CdMg₄SeTe₄ (R3̄m), Sb at the Te position (next to 3 Cd and 3 Mg), site fraction 1/12
functional: GGA-PBEsol
mean density of states in a window of roughly ±0.4 eV centred on EF: 0.191 states/eV per atom

Ir₂PdNiSiGe₃ (Pm)
functional: GGA-PBEsol
mass density: 11.24 g cm⁻³
mean nearest-neighbor separation: 2.411 Å
lattice constant a: 5.454 Å
b-axis lattice constant: 3.537 Å
cell length c: 6.092 Å
conventional-cell β: 90.36 °

zinc-blende SiGe (F4̄3m), (110) face, 11.9-Å-thick slab passivated with hydrogen
functional: GGA-PBE
z_max − z_min of the non-H nuclei in the slab: 9.850 Å
closest contact distance among atoms other than hydrogen: 2.410 Å

Ga3Al2PAs4 (Cm)
functional: PET-OMat-S (machine-learned potential)
formation enthalpy: -0.41 eV atom⁻¹

MoSi2-type Hf₂Cu, Mn at the Hf position, site fraction 1/18
functional: GGA-PBE
substitution energy E_sub: 1.17 eV

Hf₃TiC₂N₂ (P4mm)
functional: r²SCAN
mean density of states in a window of roughly ±0.4 eV centred on EF: 0.220 states/eV per atom

silver chloride (R3̄m), Cd at the Ag position, biaxial ε∥ = +2.4% on (111), 6.25% Cd
functional: GGA-PBEsol
calculated maximum gap around the Fermi energy: 0.528 eV
calculated energy separation between the highest filled and lowest empty states: 0.000 eV
experiment: undoped AgCl (Fm-3m): band gap 3.0 eV

HgZn₄Se₃Te₂ (R3m)
functional: GGA-PBEsol
cell volume per atom: 25.7 Å^3/atom

CaCuP (P63/mmc), (11-20) surface, 8.0 Å film
functional: r²SCAN
CBM depth below vacuum: 2.69 eV

BiSbSe₂Te (C2/m)
functional: PET-OMAD-S+D3(BJ) (machine-learned potential)
formation enthalpy: -0.24 eV atom⁻¹

CdHg₂ZnS₂Se₂ (Pmm2)
functional: DFT-LDA
remark: doubtful: it includes the strain energy of another functional's geometry
alloy formation enthalpy from the Pmm2 parent compounds Cd₃ZnS₂Se₂ and Hg₃ZnS₂Se₂: 1.211 meV per atom

IrAl, (110) slab, thickness of about 11 Å, with substitution of the outermost Al by W
functional: r²SCAN
mean density of states in a window of roughly ±0.2 eV centred on EF: 0.609 states/eV per atom

RuGe (Pm3̄m), (110) face, film thickness 12.9 Å
functional: GGA-PBE
mean nearest-neighbor separation: 2.582 Å
film thickness (nucleus to nucleus): 10.93 Å
minimum interatomic distance: 2.525 Å

TiSiO4 (Cmmm)
functional: DFT-LDA
speed of sound (shear waves, polycrystal): 5.916 km/s
θD from the mean sound velocity: 946.0 K

TaSiC₂ (R3m), (112̄0) face, film thickness 4.8 Å
functional: GGA-PBEsol
electron work function: 4.53 eV

Si₂AsP (Cm), two-dimensional (2D) nanosheet, 1L nanosheet
functional: PBE+D3(BJ)
formation enthalpy: -0.02 eV atom⁻¹

GeSi3O8 (C2)
functional: r²SCAN
calculated VBM–CBM gap: 5.62 eV

Na₂HgO₂ (I4/mmm), (110) face, film thickness 4.9 Å
functional: HSE06@PBE
VBM depth below vacuum: 6.09 eV

YLuNi2Sb2 (P-4m2)
functional: r2SCAN+rVV10
calculated VBM–CBM gap: 0.34 eV

Na₆ZnGa₂ (C2/m)
functional: GGA-PBEsol
mean interatomic distance between sodium and its 10 nearest neighbouring atoms: 3.360 Å

HfO2 (Pca21), (100) surface, 7.8 Å film
functional: GGA-PBEsol
VBM depth below vacuum: 7.23 eV

Ta₂Mo (Fmmm)
functional: GGA-PBE
cell volume per atom: 17.4 Å^3/atom

Sb2SeTe2, neutral Sb vacancy (next to 6 Te) in a sheet, 35-atom cell
functional: WC
remark: doubtful
electron work function: 5.50 eV

alpha-tungsten disilicide, (001) face, film thickness 15.7 Å
functional: GGA-PBE
mean nearest-neighbor separation: 2.585 Å
film thickness (nucleus to nucleus): 14.30 Å
minimum interatomic distance: 2.550 Å

MgZnSe₂, (112̄0) slab, parent-cubic {110} orientation, thickness of about 8 Å, with replacement of the outermost selenium by oxygen
functional: GGA-PBEsol
mean nearest-neighbor separation: 2.179 Å
thickness t measured between outermost atomic centres: 6.048 Å
distance from a substituted site to the nearest host atom in the film: 1.912 Å

Th₃Tl₅ (Cmcm)
functional: r²SCAN
lattice constant a: 10.38 Å
b-axis lattice constant: 8.386 Å
cell length c: 10.48 Å

Sc₄Sb₃AsSe₈Te₄ (R3m)
functional: PET-OMAD-S+D3(BJ) (machine-learned potential)
bulk modulus B0: 53 GPa

CdPb (R-3m), (11-20) surface, 10.1 Å film
functional: GGA-PBEsol
mean density of states in a window of roughly ±0.2 eV centred on EF: 0.529 states/eV per atom

Au₃In (Pmmn), (100) face, film thickness 4.7 Å
functional: GGA-PBE
remark: doubtful: it includes the strain energy of another functional's geometry
E_surf: 0.70 J/m²

hcp nickel (P6₃/mmc), Cu at a substitutional site, doped with 6.25% copper
functional: RPBE
mean density of states in a window of roughly ±0.4 eV centred on EF: 1.558 states/eV per atom
spin polarization near the Fermi level: -70.19 %
net spin magnetisation per cell: 9.119 Bohr magnetons
max. atomic spin moment ms: 0.632 Bohr magnetons

chalcopyrite magnesium silicon nitride, neutral native N interstitial, vs. pure elements, 32 atoms/cell
functional: r²SCAN
defect formation energy: 4.26 eV

InGaS2 (R3m), sheet, 1 layer
functional: PBE+D3(BJ)
remark: doubtful
VBM depth below vacuum: 6.19 eV